Compound, Space group, System, Method, Calculated band gap [eV], measured
ordered Zn0.5Cd0.25Hg0.25S0.75Se0.25, "Pm, #6", +1.2% (001) biaxial strain, GW (G0W0 from HSE06), 1.82, -
Mn3SnAs, "P-4m2, #115", -, DFT-r2SCAN, 0.00, -
ordered CaZn0.5Cd0.5Si, "C2/m, #12", -, DFT-HSE06, 0.00, -
CaS2, I4/mcm, -, rMS-RPBEl, 1.65, -
ordered Cd0.5Zn0.5SnO3, "R3, #146", -, DFT-HSE06, 3.08, -
ilmenite-type zinc metastannate, "R-3, #148", -, r²SCAN-L, 1.83, "band gap 3.7 eV (powder, optical absorption)"
MgCdS2, I-42d, -, PBEsol+D3(BJ), 2.01, -
cubic perovskite rubidium magnesium chloride, -, -0.5% (110) biaxial strain, PBEsol+D3, 4.37, -
Li3UO4, "I4/mmm, #139", -, DFT-HSE06, 3.44, -
ordered Ba0.25Sr0.75S0.25Se0.75, "Pmmm, #47", -, DFT-HSE06, 3.02, -
Ba3SSe2, Immm, -, DFT-PBEsol, 1.82, -
Rb2OsO2F4, "C2/m, #12", -, DFT-PBEsol, 1.19, -
CaInGe, "P63/mmc, #194", -, DFT (LDA), 0.00, -
ordered In0.2Ga0.4Al0.4As, "Imm2, #44", -, DFT-HSE06, 1.65, -
BiCuSeO, "P4/nmm, #129", -, LDA+SOC, 0.00, "band gap 0.82 eV (powder, infrared diffuse reflectance)"
cesium hexafluoroiodate(V), "R-3, #148", "biaxially strained by +2% in the (10-10) plane, cell otherwise fixed", GW (G0W0 from HSE06), 7.48, -